Calculated properties

| Formula | Symmetry | Case | Method | Remark | Result | experiment |
|---|---|---|---|---|---|---|
| orthorhombic B4N3P | Imm2 | - | HSE06@PBE | - | calculated lowest direct bandgap 2.165 eV | - |
| orthorhombic TiVSi2 | Pmmm | +3.6% shear deformation between [100] and [010] | PET-OMat-S (machine-learned potential) | - | elastic strain energy 9.322 meV per atom; shear stress component 6.073 GPa | - |
| orthorhombic PbBiFeTiO6 | Imm2 | +3% isotropic strain within the (001) plane | PET-OMat-S (machine-learned potential) | - | elastic strain energy 10.78 meV per atom; mean biaxial stress (tension positive) 4.058 GPa | - |
| insizwaite (PtBi2) | - | - | DFT (PBEsol) | - | electronic density of states near the Fermi level (within about 0.4 eV) 0.384 states/eV per atom; G_Hill 30.37 GPa; Hill-averaged Young's modulus 82.41 GPa; elastic stiffness coefficient c11 158.9 GPa; elastic stiffness coefficient c12 64.29 GPa; elastic stiffness coefficient c44 22.39 GPa | - |
| monoclinic MnCl2 | C2/m | - | HSEsol | - | calculated bandgap energy 4.86 eV | - |
| tetragonal CuGaBTe4 | I-4 | -3% [001] uniaxial strain | PET-OMAD-S (machine-learned potential) | - | mean atomic volume 24.8 Å3/atom | - |
| monoclinic Ti2WNiSi4 | Pm | - | PET-OMat-S (machine-learned potential) | without LO-TO splitting | highest optical phonon frequency at Γ 449 1/cm | - |
| ScPO4 | I-4 | +2.4% biaxial strain in the (001) plane, other dimensions held | DFT (PBE) | - | ⟨dNN⟩ 1.633 Å; minimum first-shell coordination distance d_min of O 1.559 Å; d_max from O to its first coordination shell 1.559 Å | - |
| cubic ZnCr2O4 | Fd-3m | spin-paired calculation | DFT (PBEsol) | - | a 8.134 Å; density 5.761 g/cm^3; ⟨dNN⟩ 1.909 Å | ZnCr2O4 (Fd-3m): a = 8.319 Å (X-ray powder diffraction), density = 5.29 g/cm³ (298 K) |
| zinc blende BaS | - | - | DFT (PBEsol) | - | ΔE relative to the B1 phase 280.4 meV per atom | - |
| L10 FeNi | P4/mmm | at 10 GPa | PET-OMat-S (machine-learned potential) | - | mean atomic volume 10.1 Å3/atom | FeNi (P4/mmm) at ambient pressure: volume = 11.49 Å³/atom (diffraction) |
| rhombohedral InGaCdO4 | R3m | - | DFT (PBE) | without LO-TO splitting | highest optical phonon frequency at Γ 579 1/cm | - |
| trigonal Sc4AlBN6 | P3m1 | - | PET-MAD-S 1.6 (machine-learned potential) | without LO-TO splitting | highest optical phonon frequency at Γ 1209 1/cm | - |
| monoclinic Al2Sc3N5 | C2/m | - | WC | - | calculated lowest direct bandgap 1.462 eV | - |
| B2AlAsSb2 | P3m1 | - | DFT (PBEsol) | - | θD from the mean sound velocity 420.8 K | - |
| MnP-type PdGe | Pnma | - | PET-OMat-S (machine-learned potential) | - | enthalpy of formation -0.45 eV/atom | - |
| monoclinic Zn4S3O | Cm | +1.2% isotropic strain within the (010) plane | DFT (PBEsol) | - | a 13.62 Å; lattice parameter b 3.628 Å; lattice parameter c 6.366 Å; density 4.455 g/cm^3; ⟨dNN⟩ 2.160 Å; minimum first-shell coordination distance d_min of O 2.023 Å | - |
| hexagonal TiVN2 | P-6m2 | at a pressure of 4 GPa | r2SCAN meta-GGA | - | calculated bandgap energy 0.00 eV | - |
| CuAu-ordered Ga2PAs | P-4m2 | - | GW (G0W0@PBE) | - | calculated bandgap energy 1.66 eV | Ga2PAs (alloy, F-43m): band gap = 2.0 eV (300 K) |
| InGaAlP3 | P3m1 | - | GLLB-SC | - | hole conductivity effective mass (directional harmonic mean) 0.291 m_e | - |
| Al2CS | R3m | - | optB86b-vdW | - | lowest zone-center optical phonon frequency (negative if imaginary) 145.9 1/cm | - |
| hexagonal ScAlN2 | P-6m2 | - | GW (G0W0@PBEsol) | - | calculated bandgap energy 2.72 eV | - |
| tetragonal ScGaN2 | P4/mmm | - | MACE-MPA-0 (machine-learned potential) | - | enthalpy of formation -0.92 eV/atom | - |
| orthorhombic NbMoO5 | Amm2 | ε_biax = +2% in the (010) plane, all other strains zero | DFT (PBEsol) | doubtful | total magnetic moment per atom 0.08 μ_B/atom | - |